PBE run on KNa2AuO2 (space group Pnnm) finished: length of lattice vector a = 5.544 angstrom, cell length b = 10.29 angstrom, c lattice constant = 3.973 angstrom [observed: a = 5.472, b = 10.256, c = 4 Å (diffraction, on the paper's own axes)]
PBEsol run on HfSiC2 (space group P6_3mc) finished: length of lattice vector a = 3.345 angstrom, c lattice constant = 10.72 angstrom
PBE run on AlB2-type ZrB2 finished: length of lattice vector a = 3.172 angstrom, c lattice constant = 3.543 angstrom, crystal density = 6.071 g/cm3, average nearest-neighbor distance = 2.070 angstrom, average bond length from Zr to its 12 closest atoms = 2.548 angstrom [observed: a = 3.17, c = 3.53 Å, density = 6.1 g/cm³ (theoretical density)]
PBEsol run on Heusler Ni2MgSn finished: length of lattice vector a = 6.092 angstrom, crystal density = 7.649 g/cm3, average nearest-neighbor distance = 2.638 angstrom, shortest interatomic distance = 2.638 angstrom [observed: a = 6.109 Å (Cu2AlMn type (L21))]
PBEsol run on ordered In0.5Al0.5N (space group I-42d), mercury incorporated on the aluminum sublattice (Hg_Al), 1-in-10 replacement finished: length of lattice vector a = 4.721 angstrom, c lattice constant = 9.352 angstrom, average distance from the impurity site to the 4 nearest atoms = 2.226 angstrom, ΔV/V (per-atom volumes) = 2.513 %
r²SCAN run on SrAg4Sb2 (space group R-3m) finished: length of lattice vector a = 4.749 angstrom, c lattice constant = 25.36 angstrom, crystal density = 7.671 g/cm3, average nearest-neighbor distance = 2.896 angstrom, shortest interatomic distance = 2.804 angstrom [observed: a = 4.74, c = 25.029 Å (trigonal CaCu4P2-type, hexagonal setting, X-ray diffraction)]
LDA run on MgZnO2 (space group R-3m) finished: length of lattice vector a = 2.973 angstrom, c lattice constant = 14.44 angstrom
r²SCAN run on tetragonal Sr2ZnMoO6, tantalum incorporated on the molybdenum sublattice (Ta_Mo), 1-in-4 replacement finished: length of lattice vector a = 5.568 angstrom, c lattice constant = 8.029 angstrom, average distance from the impurity site to the 6 nearest atoms = 1.977 angstrom, ΔV/V (per-atom volumes) = 0.319 %
PBE run on LiMnNbO4 (space group P4_322), fluorine incorporated on the oxygen sublattice (F_O) (site 1 of 2), 1-in-16 replacement finished: length of lattice vector a = 6.165 angstrom, c lattice constant = 8.689 angstrom, average nearest-neighbor distance at the doped site = 2.042 angstrom, ΔV/V (per-atom volumes) = 0.282 %
PBEsol run on orthorhombic PtSi (space group Pnma), Ag substituting for Pt, 6.25% Ag finished: length of lattice vector a = 5.602 angstrom, cell length b = 3.602 angstrom, c lattice constant = 5.942 angstrom, average distance from the impurity site to the 10 nearest atoms = 2.696 angstrom, ΔV/V (per-atom volumes) = 0.657 %
r²SCAN run on ThPd (space group Pnma) finished: length of lattice vector a = 7.305 angstrom, cell length b = 4.577 angstrom, c lattice constant = 5.843 angstrom, crystal density = 11.51 g/cm3, average nearest-neighbor distance = 2.990 angstrom, shortest interatomic distance = 2.954 angstrom [observed: a = 7.249, b = 4.571, c = 5.856 Å (diffraction, on the paper's own axes)]
PBEsol run on inverse perovskite LiBaF3 finished: length of lattice vector a = 3.955 angstrom [observed: a = 3.992 Å (cubic inverse perovskite, powder, diffraction)]